compound  space group  method  remark  calculated band gap [eV]  experimental value
K4Sr2TiP4  Cc  HSE06 hybrid DFT  -  2.14  -
Cu3ZnF7  R3m  HSE06 hybrid DFT  -  0.36  -
rubidium hexafluorobismuthate  P4_2/mcm  HSE06 hybrid DFT  -  5.47  -
Ba2Ir3RhSn4  P-4m2  HSE06 hybrid DFT  -  0.00  -
SrIn4Ge2  Cmmm  r2SCAN meta-GGA  -  0.00  -
AgNaSe3Zr  P2_1/m  HSE06 hybrid DFT  -  1.11  -
F9Rb3Zn2  R-3c  r2SCAN meta-GGA  -  0.00  -
HNaPSe3  C2/m  HSE06 hybrid DFT  -  2.14  -
C26H24N2O4  P-1  r2SCAN+rVV10  -  3.84  -
Ag2Br6CsIn  R3  HSE06 hybrid DFT  -  2.22  -
Ba6O5Pt  C2/m  HSE06 hybrid DFT  -  2.96  -
At6Cs2NaPu  Fm-3m  HSE06 hybrid DFT  -  2.53  -
AuCu3La4  Pmm2  r2SCAN meta-GGA  -  0.00  -
CaLa2S4Y  P2/m  r2SCAN meta-GGA  -  0.00  -
yttrium chromate(V)  I4_122  HSE06 hybrid DFT  -  1.98  -
Ba2Cl6Fe  P2_1/c  HSE06 hybrid DFT  -  3.96  -
Br3HPu2  C2/m  HSE06 hybrid DFT  -  0.16  -
Li3Sm2Te6Y  C2/m  HSE06 hybrid DFT  4f levels left out  1.44  -
NbSeI  R3m  HSE06 hybrid DFT  -  1.10  -
gadolinium chloride  Cmcm  HSE06 hybrid DFT  -  4.56  -
antimony selenobromide  Pnma  r2SCAN+rVV10  -  1.53  band gap 1.92 eV (single crystal, photoconductivity spectrum)
InSeSi  R-3m  GW (G0W0 from r2SCAN)  -  1.59  -
palladium(II) acetate  P2_1/m  HSE06 hybrid DFT  -  2.54  -
GeLaRhSi2  I4mm  HSE06 hybrid DFT  -  0.00  -
ErCu3Fe4O12  Im-3  HSE06 hybrid DFT  4f levels left out  2.04  -
Sn3U  Pm-3m  r2SCAN meta-GGA  -  0.00  band gap 0 eV (a metal, no gap)
K2GeO2  P-1  r2SCAN meta-GGA  -  2.13  -
Ba3Cl2Ge  C2/c  r2SCAN+rVV10  -  0.00  -
Bi2Ga2O7Rb2  P-3m1  r2SCAN meta-GGA  -  3.72  -
Ba2Zn3Si4  C2/m  r2SCAN meta-GGA  -  0.00  -
InNTi3  C2/m  r2SCAN meta-GGA  -  0.00  -
AlGa2Gd3Ge2Ir  Amm2  r2SCAN meta-GGA  -  0.00  -